Hg2ZnCdS4 [Pm], 2:2 superlattice by r2SCAN => computed E_gap 0.69 eV
InGaV2O8 [P2], 1:1 superlattice by PET-MAD-S 1.6 (machine-learned potential) => volume 10.3 A^3/atom
Y2TaNbO8 [I-4], 1 + 1 superlattice by PBEsol (remark: doubtful: two programs disagree under PBEsol) => extinction coefficient κ (λ = 193 nm) 0.966
HfTiSe3 [P21/m] by SevenNet-l3i5 (machine-learned potential) => bulk modulus K 51 GPa
Ta2Co [I4/mcm] by SCAN+rVV10 => enthalpy of formation -0.21 eV/atom
L12 TiPd3 [Pm-3m] by PBEsol => volume 14.5 A^3/atom [expt.: volume = 13.94 Å³/atom (diffraction)]
CoRu2Sb [P4/mmm] by HSE06 (remark: not the ground state; doubtful: it includes the strain energy of another functional's geometry) => enthalpy of formation -0.14 eV/atom
Co2PtPdCuSi [P-4m2], 2 + 2 superlattice by r2SCAN => DOS near E_F (about ±0.4 eV) 0.660 states/eV per atom, DOS spin polarization near E_F -57.45 %, maximum spin magnetic moment on a single atom 2.176 μB
LaRhBC [P4/nmm] by PET-OMAD-S (machine-learned potential) => volume 14.3 A^3/atom
Hf2Ga [I4/mcm] by rMS-RPBEl => DOS near E_F (about ±0.4 eV) 1.009 states/eV per atom
zinc-blende germanium carbide [F-43m] by WC+SOC => electron band mass 0.32 m0
MgNbFe2 [Fm-3m] by HSE06 (remark: doubtful) => enthalpy of formation 0.23 eV/atom